crystal & symmetry & case & theory & remark & result & measured \\
\hline
CaO$_{6}$PbTi$_{2}$ & Pmm2 & - & MACE-MPA-0 (machine-learned potential) & - & ΔE$_{f}$ -2.88 eV atom⁻¹ & - \\
AsGa$_{3}$PSb & Imm2 & - & hybrid DFT (HSE06) & - & computed energy gap 1.07 eV & - \\
Ga3AlP3Sb & Pmm2 & - & DFT-PBE & - & volume per atom 23.1 A^3/atom & - \\
SiGe5 & I-4m2 & - & hybrid DFT (HSE06) & - & computed energy gap 1.04 eV & - \\
Bi$_{4}$GeTe$_{7}$ & P$\bar{3}$m1 & +4.5% shear deformation between [1$\bar{1}$00] and [0001] & rev-vdW-DF2 & - & mean nearest-neighbour distance 3.054 Å; shortest Ge nearest-neighbour distance 2.983 Å; longest Ge bond length in the first coordination shell 3.038 Å & - \\
ordered PbZr$_{0.5}$Ti$_{0.5}$O$_{3}$ & Imm2 & - & SevenNet-l3i5+D3(BJ) (machine-learned potential) & - & volume per atom 13.7 A^3/atom & - \\
Sn2Mo2S7Se & P3m1 & - & PBE+D3(BJ) & - & volume per atom 19.8 A^3/atom & - \\
ordered In$_{0.5}$Ga$_{0.5}$S & P3m1 & - & MACE-MPA-0+D3(BJ) (machine-learned potential) & without LO-TO splitting & highest Γ-point phonon frequency 323 1/cm & - \\
AlGa$_{5}$P$_{6}$ & C222 & +2.4% biaxial strain parallel to (001) & DFT-PBEsol & doubtful & static k value 12.7 & - \\
FeHSe$_{2}$ & Pnnm & - & DFT-PBE & - & highest spin moment of any atom 0.821 Bohr magnetons & - \\
PdF2-type magnesium fluoride & - & at 5 GPa & GW (G0W0 from PBEsol) & - & computed direct gap E$_{g}$,dir 11.57 eV & MgF2 (P42/mnm) at ambient pressure: band gap = 12.0 eV \\
NbRu2Mo & P4mm & - & DFT-PBE & - & volume per atom 15.7 A^3/atom & - \\
ordered In$_{0.5}$Al$_{0.5}$P & P$\bar{4}$m2 & +1% biaxial strain parallel to (001) & DFT-PBE & - & volume per atom 23.6 A^3/atom & - \\
CGe$_{4}$Si$_{3}$ & P3m1 & - & DFT-PBE & - & ΔE$_{f}$ 0.33 eV atom⁻¹ & - \\
MoReTe$_{4}$ & Cm & - & PBE+D3(BJ) & - & ΔE$_{f}$ -0.06 eV atom⁻¹ & - \\
ScTaO$_{4}$ (scandium tantalate) & P2$_{1}$ & +3% biaxial strain parallel to (100) & DFT-PBEsol & - & m$_{h}$* (harmonic average over directions) 1.010 m_e; energy relative to the unstrained structure 22.43 meV per atom; avg. in-plane stress (+ = tension) 10.82 GPa & - \\
TiSiO$_{4}$ (titanium orthosilicate) & F$\bar{4}$3m & - & WC & - & Poisson's ratio (Voigt–Reuss–Hill average) 0.398; v$_{L}$ (polycrystal) 8.966 km/s; S-wave velocity of the polycrystalline material 3.697 km/s; elastic-constant Debye temperature T$_{D}$ 453.2 K & - \\
CsNbO3 & Pm-3m & - & DFT-PBE & - & ΔE$_{f}$ -2.26 eV atom⁻¹ & - \\
AsMnNa & P4/nmm & -2.4% biaxial strain parallel to (110) & DFT (LDA) & - & highest spin moment of any atom 3.595 Bohr magnetons; energy relative to the unstrained structure 7.195 meV per atom; avg. in-plane stress (+ = tension) -2.790 GPa & unstrained AsMnNa (PbFCl type, P4/nmm): ordered moment = 4.01 μB (for Mn, extrapolated to 0 K) \\
ordered Ta$_{0.5}$Nb$_{0.5}$As$_{0.5}$P$_{0.5}$ & Imm2 & +0.8% biaxial strain parallel to (001) & DFT-PBE & - & volume per atom 16.9 A^3/atom & - \\
HfO$_{5}$W & I4mm & at 6 GPa & HSE06@PBE & - & computed direct gap E$_{g}$,dir 3.382 eV & - \\
ordered Mg$_{0.5}$Zn$_{0.5}$O & R$\bar{3}$m & - & DFT (LDA) & - & lowest ω$_{opt}$(Γ) (< 0 if imaginary) 173.0 1/cm & - \\
MnPd$_{2}$Pt$_{2}$Ru$_{3}$ & Pmmm & in the MnFe$_{3}$Pt$_{2}$Pd$_{2}$ lattice & AM05 & - & magnetic moment per atom 0.15 Bohr magnetons per atom & - \\
LiZnPTe$_4$ & I-4, No. 82 & - & DFT-PBEsol & without LO-TO splitting & highest Γ-point phonon frequency 352 1/cm & - \\
KMgP & P4/nmm & -3% biaxial strain parallel to (110) & HSE06@PBE & - & computed energy gap 2.82 eV & - \\
Ir$_{3}$O$_{8}$ & Cmmm & - & PW91 & - & density of states within about 0.4 eV of the Fermi energy 0.717 states/eV per atom & - \\
Cu2GaAlO4 & P2/m & - & hybrid DFT (HSE06) & - & computed energy gap 2.79 eV & CuAl0.5Ga0.5O2 (alloy, R-3m): band gap = 2.84 eV (optical absorption) \\
TiWRh4 & F-43m & - & DFT-PBE & - & volume per atom 15.3 A^3/atom & - \\
TiPtSe4 & P-3m1 & +2% biaxial strain in the (0001) plane & rev-vdW-DF2 & - & strain component in the direction normal to (0001) -2.000 % & - \\
Si$_{6}$TiWZr & P2 & +0.75% biaxial strain parallel to (001) & DFT-PBEsol & - & volume per atom 14.6 A^3/atom & - \\
LaCu2Si2 & I4/mmm & - & DFT (LDA) & - & density of states within about 0.2 eV of the Fermi energy 0.286 states/eV per atom & - \\
rock-salt HfN & Fm-3m & - & revPBE & doubtful & Fermi velocity averaged over the Fermi surface 11.25 10⁵ m/s & - \\